When SnPb3O4 (I4mm) (+1.2% biaxial strain in the (001) plane) is calculated with SCAN, the harmonic average of the effective mass of holes over crystal directions is 2.864 m_e. We ran PBEsol on Ge7Si5 (P3m1) (+1.5% biaxial strain in the (10-10) plane) and found that its calculated E_gap is 0.00 eV. When Sn2CO6 (C222) is calculated with PBE0@PBE, the calculated E_gap is 4.27 eV. We ran r2SCAN on CsLuTi2O6 (Amm2) and found that its formation energy is -3.14 eV per atom. When InGaAl3P5 (Imm2) is calculated with PBEsol, the atomic volume is 21.3 Å³ per atom. When Mn3SnO (P-4m2) is calculated with PBE, the calculated E_gap is 0.00 eV. We ran LDA on MgCd4Se2Te3 (I-4m2) (+1.5% uniaxial strain along [110], other dimensions held) and found that its conduction-band effective mass is 0.06 m_e. When W2SeTe3 (P3m1) (+3.6% biaxial strain in the (0001) plane) is calculated with LDA, the strain energy is 31.75 meV atom⁻¹ and the average in-plane normal stress (+ tensile, − compressive) is 5.962 GPa. We ran PBEsol on Ta3WMo4N4 (P4mm) and found that its DOS within ~0.4 eV of EF is 0.318 states/eV per atom. We ran HSE06 on a 2D sheet of MoSSe (+3.6% uniaxial strain along a shortest lattice vector, other dimensions held) (remark: doubtful) and found that its electron affinity χ is 3.97 eV. We ran PET-OMat-S (machine-learned potential) on InGaPBi (Pmm2) and found that its polycrystalline shear modulus in the Voigt-Reuss-Hill approximation is 15.79 GPa and its VRH Young's modulus is 42.27 GPa. When TiSi2O6 (C222) is calculated with HSE06, the calculated minimum vertical band gap is 6.109 eV. When Co3Pt2Cu3 (P4mm) (-3% biaxial strain in the (001) plane) is calculated with PBEsol, the magnetic moment per atom is 0.69 μB per atom. When a 2D sheet of SnSSe is calculated with PBE, the harmonic average of the effective mass of holes over crystal directions is 0.472 m_e. When palmierite-type Ba3Nb2O8 (+1.5% uniaxial strain along [1-100]) is calculated with MACE-MPA-0 (machine-learned potential), the strain energy is 0.050 meV atom⁻¹ and the longitudinal stress in uniaxial tension (+) or compression (−) is 0.234 GPa. Experimentally, ZnS (P63mc) has a band gap of 3.85 eV (4H). When 4H-ZnS (P63mc) (started as P63mc (form 2)) is calculated with HSE06, the calculated minimum vertical band gap is 3.508 eV. We ran PBE+D3(BJ) on PtSnS2Se2 (P3m1) and found that its atomic volume is 21.7 Å³ per atom. We ran PET-OMat-S (machine-learned potential) on InBPSb (R3m) and found that its formation energy is 0.11 eV per atom. We ran LAK on SnSi5C2Ge4 (Pm) (remark: doubtful) and found that its DOS within ~0.4 eV of EF is 0.167 states/eV per atom. Experimentally, SnO2 (Pbcn) has a band gap of 3.74 eV (film, optical transmission). When alpha-PbO2-type stannic oxide (Pbcn) is calculated with HSE06, the calculated minimum vertical band gap is 2.661 eV. We ran optB88-vdW on HfPtS4 (P2/m) (+3% uniaxial strain along [100], other dimensions held) and found that its harmonic average of the effective mass of holes over crystal directions is 0.633 m_e. We ran PBEsol on TaRhCo2 (P4/mmm) (+1.5% biaxial strain in the (100) plane) and found that its atomic volume is 12.7 Å³ per atom. When LiScF4 (R-3m) (+3% shear strain between [0001] and [1-100]) is calculated with PBEsol (remark: doubtful), the conduction-band effective mass is 7.80 m_e. We ran PW91 on a 2D sheet of In2NCl and found that its conduction-band effective mass is 0.14 m_e.